Calculated properties

CdZnSn2O6 (space group R3) was studied in MACE-MPA-0 (machine-learned potential), where its single-crystal elastic constant C44 equals 17.72 GPa, its Poisson's ratio (Voigt–Reuss–Hill average) equals 0.374, its longitudinal sound velocity vl (polycrystalline) equals 5.127 km s⁻¹, its polycrystalline transverse sound velocity equals 2.302 km s⁻¹ and its Debye temperature ΘD from the average sound velocity equals 331.7 K.
trigonal hafnium oxide Hf6O (space group P-31c) (+1% biaxial strain in the (0001) plane) was studied in PBEsol, where its calculated band-gap energy equals 0.00 eV.
CsCl-type MgSc (on the lattice of MgLu) was studied in rev-vdW-DF2 (remark: without LO-TO splitting), where its maximum zone-center phonon frequency (no LO-TO splitting) equals 227 cm-1.
orthorhombic titanium(IV) oxide (space group Pnma) was studied in MACE-MPA-0+D3(BJ) (machine-learned potential), where its volume per atom equals 17.0 A^3/atom. Experimentally, TiO2 (P42/mnm) has a volume of 10.39 Å³/atom (300 K, diffraction).
monoclinic SnCd3Se2Te2 (space group C2/m) was studied in MACE-MPA-0 (machine-learned potential), where its ΔEf equals -0.39 eV atom⁻¹.
Within MACE-MPA-0+D3(BJ) (machine-learned potential), hexagonal scandium zinc tin oxide Sc2ZnSnO6 (space group P-6m2) (remark: without LO-TO splitting) is found to have a maximum zone-center phonon frequency (no LO-TO splitting) of 653 cm-1.
Within PBEsol, orthorhombic titanium platinum silicide TiPtSi2 (space group Pmmm) is found to have a density of electronic states g(E) within roughly 0.2 eV on either side of the Fermi level of 0.543 states/eV per atom and an average electron speed at the Fermi level of 4.484 10⁵ m/s.
Within PBEsol, orthorhombic palladium nickel silicide PdNiSi2 (space group Pmm2) (-0.75% uniaxial strain along [001]) is found to have a volume per atom of 12.7 A^3/atom.
Within PBE+D3, trigonal ordered Mg0.5Zn0.5O (space group P3m1) (+0.8% uniaxial strain along [0001]) is found to have a calculated minimum vertical band gap of 1.696 eV. When Mg0.5Zn0.5O (alloy, P63mc) is measured, the band gap is 4.5 eV (film).
tetragonal SiGe2N4 (space group I-42d) (-1.5% biaxial strain in the (001) plane) was studied in PBEsol, where its minimum optical phonon frequency ω_min at the Γ point (imaginary modes negative) equals 165.5 cm-1, its ⟨ε∞⟩ equals 5.313, its isotropically averaged refractive index n(λ → ∞) equals 2.305 and its birefringence n∥ − n⊥ relative to the optic axis equals 0.021.
rutile tin(IV) oxide (space group P42/mnm) (+1% biaxial strain in the (001) plane) was studied in PBE, where its cell parameter a equals 4.880 Å, its cell length c equals 3.221 Å, its density equals 6.524 g/cm^3, its average nearest-neighbor distance equals 2.091 Å, its minimum distance from O to its nearest neighbors equals 2.091 Å and its distance from O to its farthest first-shell neighbor equals 2.117 Å. Measurements on unstrained SnO2 (cassiterite, P42/mnm) find a density of 6.992 g/cm³ (299 K, X-ray diffraction). Measurements on unstrained SnO2 (tetragonal, P42/mnm) find a = 4.737, c = 3.185 Å.
Within r2SCAN, monoclinic ordered Sn0.375Ge0.625 (space group Cm) (+6.75% shear strain between [010] and [100]) is found to have a density of electronic states g(E) within roughly 0.2 eV on either side of the Fermi level of 0.122 states/eV per atom, a strain energy of 10.97 meV/atom and a shear component of the stress tensor of 1.875 GPa.